First-principles data

DFT-r2SCAN run on SrRhGe3 (I4mm), at 7.5 GPa finished: lowest optical phonon at the zone centre (negative if imaginary) = 112.3 cm⁻¹
DFT-r2SCAN run on CsMgAuSe2 (Cmme) finished: volume = 30.2 Å³/atom
r²SCAN+D3(BJ)-ATM run on CuAlS2 (P6_3/mmc), ε_[11-20] = +2.4%, uniaxial finished: energy relative to the unstrained cell = 3.495 meV/atom, uniaxial stress, positive in tension = 2.493 GPa
DFT (LDA) run on VZn2 (P6/mmm) (remark: not the ground state; doubtful) finished: formation energy = 0.06 eV/atom
DFT-r2SCAN run on TiCuZnAl (F-43m) finished: density = 6.027 g/cm³, mean distance to the nearest neighbour = 2.632 Å, lattice constant a = 6.078 Å, mean distance from the Cu site to its 8 nearest neighbours = 2.632 Å
N12 run on Sc3Zr3Ru3CuPt2 (Imm2) finished: formation energy = -0.67 eV/atom
DFT-HSE06 run on ordered Zr0.5Ti0.5Si (Amm2) (remark: without LO-TO splitting) finished: highest zone-center phonon = 440 cm-1
DFT-r2SCAN run on Mg2Zn4Sb3As (Cm) (remark: doubtful: it includes the strain energy of another functional's geometry) finished: formation energy = -0.23 eV/atom
DFT-r2SCAN run on In4GaN2Sb3 (R3m) finished: volume = 25.3 Å³/atom
PET-MAD-S 1.6 (machine-learned potential) run on MoAs2 (C2/m), (001) biaxial strain, ε∥ = +1.6%, ε⊥ = 0 finished: energy relative to the unstrained cell = 7.833 meV/atom, mean in-plane stress, positive in tension = 4.354 GPa
WC run on Rb2InH5 (I4mm) finished: lowest optical phonon at the zone centre (negative if imaginary) = -197.9 cm⁻¹
DFT-HSE06 run on Mg2Pb5S4Se3 (R3m) finished: calculated smallest direct gap = 1.110 eV, hole mass (harmonic mean over directions) = 0.204 m_e
DFT-r2SCAN run on Sc2SSe2 (R-3m) finished: electron effective mass = 0.62 m_e
PBEsol+DMFT run on PdAuCuSn2 (P3m1) finished: largest lasting moment of a d shell in the paramagnet = 0.006 μB, largest instantaneous moment of a d shell = 0.675 μB, mass enhancement of the quasiparticles = 1.005
MN15-L run on TaAs (Immm) finished: calculated band gap = 0.00 eV
rigid-ion Morse (force field) run on SrCaO2 (R-3m) finished: shear modulus (Hill average) = 52.00 GPa, Young's modulus (Hill average) = 132.0 GPa, elastic constant C11 = 158.9 GPa, elastic constant C12 = 54.12 GPa, elastic constant C13 = 71.01 GPa, elastic constant C33 = 147.1 GPa
TPSS run on AlB2-type YSi2, ε_[0001] = +0.8%, uniaxial finished: calculated band gap = 0.00 eV [expt.: unstrained YSi2 (phase not stated): band gap = 0 eV (metallic, no gap)]
DFT-HSE06 run on NbWTiC3 (Cm) finished: calculated band gap = 0.00 eV
SevenNet-l3i5 (machine-learned potential) run on Mo4Cr (I4/m) finished: bulk modulus = 235 GPa
DFT-r2SCAN run on AuB (I4/mmm), on the lattice of PtB finished: resistivity times mean free path, ρλ (in the basal plane) = 6.839 10⁻¹⁶ Ω m², resistivity times mean free path, ρλ (along c) = 17.63 10⁻¹⁶ Ω m²
HSE06+D3(BJ) run on Al3VO4Cl4 (Fmm2) finished: lowest optical phonon at the zone centre (negative if imaginary) = 114.8 cm⁻¹
BEEF-vdW run on YCuSTe (R-3m) finished: volume = 24.4 Å³/atom
DFT-r2SCAN run on Pd2Al3Sn (Pn-3m) finished: density of states within about 0.4 eV of the Fermi level = 0.338 states/eV per atom, shear modulus (Hill average) = 40.64 GPa, Young's modulus (Hill average) = 109.4 GPa, highest zone-centre vibration of the computed cell = 269.9 cm⁻¹, Poisson's ratio (Hill average) = 0.346, longitudinal speed of sound in a polycrystal = 5.270 km/s
DFT-PBEsol run on BaS2 (I4/mcm) finished: volume = 26.5 Å³/atom [expt.: BaS2 (C2/c): volume = 29.04 Å³/atom (diffraction)]
optB88-vdW run on Li2PbSSe2 (Cmc2_1) finished: calculated band gap = 0.70 eV
DFT-r2SCAN run on SrIr2O6 (P-31m), sheared by +3.6% between the [11-20] and [1-100] axes (remark: doubtful) finished: lowest optical phonon at the zone centre (negative if imaginary) = -89.11 cm⁻¹
DFT-r2SCAN run on HfPtPd2 (P4/mmm) finished: density of states within about 0.2 eV of the Fermi level = 0.186 states/eV per atom, mean Fermi velocity = 3.521 10⁵ m/s
DFT-PBEsol run on Ba2SrMn2O8 (R-3m), (0001) biaxial strain, ε∥ = +1.5%, ε⊥ = 0 finished: lowest optical phonon at the zone centre (negative if imaginary) = -57.16 cm⁻¹
DFT-HSE06 run on Zr2TiAu (P4/mmm) finished: elastic constant C13 = 103.6 GPa, elastic constant C33 = 167.7 GPa, elastic constant C44 = 76.78 GPa, Poisson's ratio (Hill average) = 0.301, longitudinal speed of sound in a polycrystal = 4.702 km/s, transverse speed of sound in a polycrystal = 2.510 km/s
mBEEF run on KLaHf2O6 (P4/mmm) finished: formation energy = -3.58 eV/atom
PET-OMAD-S (machine-learned potential) run on CuAgZnGeS4 (I-4) finished: lowest optical phonon at the zone centre (negative if imaginary) = 60.08 cm⁻¹
PET-MAD-S 1.6 (machine-learned potential) run on cubic PbTiO3 (Pm-3m) (remark: without LO-TO splitting) finished: highest zone-center phonon = 479 cm-1 [expt.: PbTiO3 (tetragonal perovskite, P4mm): highest zone-centre phonon = 626.8 cm⁻¹ (ceramic, 300 K, unpolarised Raman)]